* ordered SbTe0.5Se0.5 [P3m1], biaxial ε∥ = +2%, (0001) plane: PBE+D3(BJ) unit cell dimension a 4.276 Å, c lattice constant 22.21 Å, crystallographic density Dx 6.375 g/cm³, avg. NN distance rNN 2.954 Å, shortest Sb–X distance (X in the first shell) 2.858 Å, largest Sb–ligand distance in the first coordination shell 3.300 Å
* C2 N1 Nb1 W2 [P3m1]: LDA unit cell dimension a 2.902 Å, c lattice constant 8.499 Å, crystallographic density Dx 13.35 g/cm³, avg. NN distance rNN 2.173 Å, shortest N–X distance (X in the first shell) 2.162 Å, largest N–ligand distance in the first coordination shell 2.244 Å
* O3 Sn1 Sr1 [Imma]: PBEsol unit cell dimension a 5.718 Å, cell parameter along the b axis 8.055 Å, c lattice constant 5.773 Å, crystallographic density Dx 6.353 g/cm³, avg. NN distance rNN 2.147 Å, shortest Sr–X distance (X in the first shell) 2.480 Å [experiment: O3 Sn1 Sr1 (perovskite, Pnma): density 6.434 g/cm³ (from unit-cell volume)]
* Sc3CoC4 [Immm], -2% uniaxial strain along [100]: r2SCAN unit cell dimension a 3.372 Å, cell parameter along the b axis 4.346 Å, c lattice constant 11.99 Å, crystallographic density Dx 4.570 g/cm³, avg. NN distance rNN 1.867 Å, shortest Sc–X distance (X in the first shell) 2.352 Å [experiment: Sc3CoC4 (high-temperature orthorhombic, Immm): a = 3.395, b = 4.375, c = 11.997 Å (single crystal, 300 K, single-crystal X-ray diffraction, on the paper's own axes)]
* Cs2 I6 Pd1 [I4/mmm], biaxial ε∥ = -0.5%, (001) plane: PBEsol unit cell dimension a 8.821 Å, c lattice constant 8.981 Å, crystallographic density Dx 5.388 g/cm³, avg. NN distance rNN 2.967 Å, shortest I–X distance (X in the first shell) 2.627 Å, largest I–ligand distance in the first coordination shell 3.035 Å [experiment: unstrained Cs2 I6 Pd1 (I4/mmm): a = 8.987, c = 9.24 Å (single crystal, single-crystal X-ray diffraction)]
* C1 Mo1 N1 Ta1 [P3m1]: PBEsol unit cell dimension a 2.907 Å, c lattice constant 5.750 Å, crystallographic density Dx 11.95 g/cm³, avg. NN distance rNN 2.186 Å
* Nb1 S5 Ta1 [I4mm], at 2 GPa: PBEsol unit cell dimension a 6.426 Å, c lattice constant 10.97 Å, crystallographic density Dx 3.184 g/cm³, avg. NN distance rNN 2.288 Å, shortest S–X distance (X in the first shell) 2.236 Å, largest S–ligand distance in the first coordination shell 2.329 Å
* ordered Mg0.2Zn0.8O [I-4m2], at 7.5 GPa: r2SCAN unit cell dimension a 3.188 Å, c lattice constant 22.26 Å, crystallographic density Dx 5.370 g/cm³, avg. NN distance rNN 1.941 Å, shortest Zn–X distance (X in the first shell) 1.947 Å, largest Zn–ligand distance in the first coordination shell 1.950 Å
* ordered W0.5Mo0.5S2, isolated sheet: PBEsol unit cell dimension a 3.142 Å, cell parameter along the b axis 5.443 Å, avg. NN distance rNN 2.394 Å, thickness between the outermost atoms 3.127 Å
* C7 Pb1 Si4 [P-6], -0.75% strain applied along the [1-100] axis: PBE+D3(BJ) unit cell dimension a 5.317 Å, c lattice constant 6.549 Å, crystallographic density Dx 4.160 g/cm³, avg. NN distance rNN 1.694 Å, shortest C–X distance (X in the first shell) 1.435 Å, largest C–ligand distance in the first coordination shell 1.796 Å
* delta-MoN [P63mc]: PBE+D3(BJ) unit cell dimension a 5.697 Å, c lattice constant 5.631 Å, crystallographic density Dx 9.227 g/cm³, avg. NN distance rNN 2.136 Å, shortest Mo–X distance (X any atom) 2.121 Å [experiment: a = 5.725, c = 5.608 Å (hexagonal, N superlattice); MoN (hexagonal): density 9.18 g/cm³ (theoretical density)]
* Na2 O2 Pt1 [Immm]: PBE unit cell dimension a 3.175 Å, cell parameter along the b axis 4.642 Å, c lattice constant 9.582 Å, crystallographic density Dx 6.422 g/cm³, avg. NN distance rNN 2.180 Å, shortest O–X distance (X in the first shell) 2.069 Å [experiment: a = 3.119, b = 4.585, c = 9.588 Å (diffraction, on the paper's own axes)]
* V2Cu2Al3Ge5 [Cmcm]: PBE unit cell dimension a 5.374 Å, cell parameter along the b axis 12.95 Å, c lattice constant 11.12 Å
* C1 Nb1 Ta1 [P3m1]: PBEsol unit cell dimension a 3.102 Å, c lattice constant 4.933 Å, crystallographic density Dx 11.55 g/cm³, avg. NN distance rNN 2.178 Å
* Gd3Fe3Pb4 [I-43d]: PBE+U unit cell dimension a 9.934 Å
* Al2 As1 Ga1 P2 [Cm]: PBE unit cell dimension a 20.46 Å, cell parameter along the b axis 3.938 Å, c lattice constant 6.472 Å, crystallographic density Dx 3.319 g/cm³, avg. NN distance rNN 2.397 Å, β (conventional cell) 90.04 degrees